BaV2Nb2O9 (space group Cmc21) by PBE+U -> largest local spin magnetic moment μ_spin 1.910 Bohr magnetons
FeTaO4 (space group P2/c, #13) by DFT (PBEsol) -> largest local spin magnetic moment μ_spin 3.969 Bohr magnetons, energy per atom referenced to the P21/c structure -40.82 meV atom⁻¹ [measured: FeTaO4 (P42/mnm): ordered moment = 2.96 μB (for Fe, 77 K)]
VS2O6 (space group P21/c) by DFT (r2SCAN) -> largest local spin magnetic moment μ_spin 1.060 Bohr magnetons
Cr3Os5B2 (space group P4/mbm, #127) by DFT (PBE) -> largest local spin magnetic moment μ_spin 2.070 Bohr magnetons
Lu2Fe17C3 (space group R-3m) by DFT (PBE) -> largest local spin magnetic moment μ_spin 2.600 Bohr magnetons
rutile-type FeF2 by DFT (PBEsol) -> largest local spin magnetic moment μ_spin 3.487 Bohr magnetons [measured: ordered moment = 4.05 μB (rutile, powder, for Fe, neutron diffraction)]
β-TiBr3 (space group P63/mcm, #193), +1.2% equibiaxial strain in (0001) by PBE+D3(BJ) -> largest local spin magnetic moment μ_spin 0.213 Bohr magnetons, strain energy E_s 0.468 meV atom⁻¹, mean biaxial stress (tension positive) 0.329 GPa
Sr2Ni7F18 (space group P-1, #2) by DFT (r2SCAN) -> largest local spin magnetic moment μ_spin 1.750 Bohr magnetons
Li2VP2O8 (space group Cc, #9) by PBE+U -> largest local spin magnetic moment μ_spin 1.040 Bohr magnetons
Ca5Ni2VO10 (space group I4/mmm, #139) by DFT (r2SCAN) -> largest local spin magnetic moment μ_spin 1.130 Bohr magnetons
Ta3Cr2C (space group P4132) by DFT (PBE) -> largest local spin magnetic moment μ_spin 0.000 Bohr magnetons
VSnO4 (space group Cmmm, #65), under 3 GPa by r2SCAN+rVV10 -> largest local spin magnetic moment μ_spin 1.019 Bohr magnetons
PbFe2SnO6 (space group R3), +4.5% shear strain between [1-100] and [11-20] by DFT (PBE) -> largest local spin magnetic moment μ_spin 3.745 Bohr magnetons, strain energy E_s 4.548 meV atom⁻¹, shearing stress 2.610 GPa
NaMnH3 (space group Pm-3m), +0.75% biaxial strain in the (111) plane by DFT (PBE) (remark: not the ground state) -> largest local spin magnetic moment μ_spin 3.696 Bohr magnetons
Ba2Mg2NiF10 (space group C2/m, #12) by DFT (r2SCAN) -> largest local spin magnetic moment μ_spin 1.760 Bohr magnetons
MnSbS2Br (space group C2/m, #12), moments aligned ferromagnetically by WC+U -> largest local spin magnetic moment μ_spin 4.399 Bohr magnetons
RbFeTe2 (space group C2/c, #15), with the lattice vectors of KFeTe2 by DFT (PBE) -> largest local spin magnetic moment μ_spin 2.860 Bohr magnetons
Ti7Cu3Al4 (space group P4mm, #99) by DFT (PBE) (remark: doubtful) -> largest local spin magnetic moment μ_spin 0.362 Bohr magnetons
VSiO4 (space group I41md, #109) by AM05 -> largest local spin magnetic moment μ_spin 0.773 Bohr magnetons
CsMgCrF6 (space group Imma, #74) by PBE+U -> largest local spin magnetic moment μ_spin 2.910 Bohr magnetons
Cu2CoNiF6 (space group R-3, #148) by DFT (r2SCAN) -> largest local spin magnetic moment μ_spin 2.570 Bohr magnetons
NiO (space group R-3m, #166), +2.4% biaxial strain parallel to (11-20), zero out-of-plane strain by WC -> largest local spin magnetic moment μ_spin 1.321 Bohr magnetons [measured: unstrained NiO (NaCl type, rhombohedrally distorted, R-3m): ordered moment = 1.8 μB (for Ni)]
MnCoW2O8 (space group P2, #3), uniaxial ε_[001] = -2.25%, ε_⊥ = 0 by DFT (PBEsol) -> largest local spin magnetic moment μ_spin 4.044 Bohr magnetons, strain energy E_s 5.301 meV atom⁻¹, σ_uniaxial (tensile > 0) -6.696 GPa
GdCo9As2 (space group I41/amd) by PBE+U -> largest local spin magnetic moment μ_spin 6.990 Bohr magnetons